Calculated properties

Formula & Symmetry & Case & experimental value & Functional & Result \\
\hline
Na₂NiP₂ (sodium nickel phosphide) & Cmcm, orthorhombic & - & - & r2SCAN+rVV10 & static dielectric constant ε_0 19.8 \\
Ba₂BiPaO₆ (barium bismuth protactinium oxide) & P2₁/c, monoclinic & - & - & a calculation of effective masses (r2SCAN on HSE06's structure, without spin-orbit coupling) & average hole effective mass (r2SCAN) 1.00 m_0; m*_DOS,e 24.50 m_0; lightest principal electron mass 29.53 m_0; splitting between the lowest and next conduction bands at the conduction band minimum 0.06 eV; m*_DOS,h 1.49 m_0; lowest hole effective mass in any crystal direction 0.84 m_0 \\
nitronium nitrate (N₂O₅) & - & - & - & DFT-HSE06 & calculated smallest valence-to-conduction band separation at the same k-point 3.26 eV \\
BiSbO₃ & P2₁/c, monoclinic & - & - & DFT-PBEsol & magnetic moment 0.00 Bohr magnetons per atom \\
CaAs (calcium arsenide) & Fm3̄m, cubic & - & CaAs (P-62m): volume = 26.39 Å³/atom (diffraction) & DFT-r2SCAN & volume per atom 27.0 Å³ per atom \\
Fr₂PoO₃ & Pnma, orthorhombic & - & - & DFT-r2SCAN & heat of formation -1.35 eV per atom \\
SrRhN (strontium rhodium nitride) & P4₂/mmc, tetragonal & - & - & isotropic Eliashberg theory in PBEsol & isotropic Eliashberg T_c 0.0 K \\
RaHgTeS & P63mc & - & - & DFT-r2SCAN & calculated E_P at the smallest direct gap 7.07 eV; calculated blueshift of the optical absorption onset from the electronic band gap 0.14 eV \\
Hg₃RhSe₂F₅ & Cm, monoclinic & - & - & DFT-r2SCAN & heat of formation -1.24 eV per atom \\
LiReO₄ (lithium rhenium oxide) & P2/c, monoclinic & - & LiReO4 (P-1): volume = 14.47 Å³/atom (diffraction) & DFT-r2SCAN & volume per atom 11.0 Å³ per atom \\
AcTe₂Se & Cmcm, orthorhombic & spin-unpolarized & - & r2SCAN+rVV10 & heat of formation -1.47 eV per atom \\
CaLa₂Se₄ (calcium lanthanum selenide) & I4̄2d, tetragonal & - & - & DD-r2SCANH with spin-orbit coupling & excess of the smallest direct bandgap over the fundamental bandgap at the DD-r2SCANH level 0.00 eV \\
wakefieldite (YVO₄) & - & temperature: 600 & - & Boltzmann equation in PET-MAD, on a structure that the potential relaxed and DFT didn't & κ_C/(κ_P + κ_C) at 600 K (phonon BTE, ML potential) 13 %; relative contribution of four-phonon processes to the scattering of heat-carrying modes at 600 K, from the Boltzmann transport equation with a machine-learned potential 16 %; thermal-conductivity-weighted median phonon mean free path at 600 K from the BTE with a machine-learning interatomic potential 9.9 nm \\
BaY₂NiO₅ (barium yttrium nickel oxide) & Immm, orthorhombic & - & - & r2SCAN+U & maximum atomic magnetic moment μ_max 1.61 μB; magnetic polarization J 0.00 T; energy change from FM to the most stable non-FM ordering -57 meV per magnetic atom \\
CsZrSCl₇ & P1, triclinic & - & - & r2SCAN+rVV10 & volume per atom 29.7 Å³ per atom \\
intermetallic SrHg₄ & Imma, orthorhombic & - & - & DFT-r2SCAN & volume per atom 26.9 Å³ per atom \\
Re₃Os₄N (rhenium osmium nitride) & P6̄m2, hexagonal & - & - & DFT-r2SCAN & heat of formation -0.04 eV per atom \\
3R-ZrCl₂ & - & - & - & DFT-HSE06 & calculated smallest valence-to-conduction band separation at the same k-point 2.04 eV \\
CaTc₂Ge₂ (calcium technetium germanide) & I4/mmm, tetragonal & - & - & DFT-PBE & volume per atom 18.5 Å³ per atom \\
Sb₃AsO₂S₄ & P1, triclinic & - & - & r2SCAN+D4 & electron band mass 0.47 m_0 \\
Cs₂TeO₃ & P3̄, trigonal & - & - & r2SCAN+rVV10 & pressure dependence of the mean index of refraction d⟨n⟩/dP 23.97 10⁻³ per GPa; largest stress-optical coefficient 10.3 per TPa; maximum acousto-optic figure of merit M_2 for longitudinal waves 20.48 10⁻¹⁵ s³/kg; largest Brillouin scattering figure of merit n⁷p²/ρv 181.1 10⁻⁹ m² s/kg \\
InPo & Fm3̄m, cubic & - & - & linear response in PBEsol & electron-phonon mass enhancement parameter λ 0.68 \\
Y2OsBr2 & R-3m & - & - & rev-vdW-DF2 & heat of formation -0.96 eV per atom \\
Zn2(TeO3)Br2 & Pccn & - & volume = 20.48 Å³/atom (293 K, diffraction) & r2SCAN+rVV10 & volume per atom 20.0 Å³ per atom \\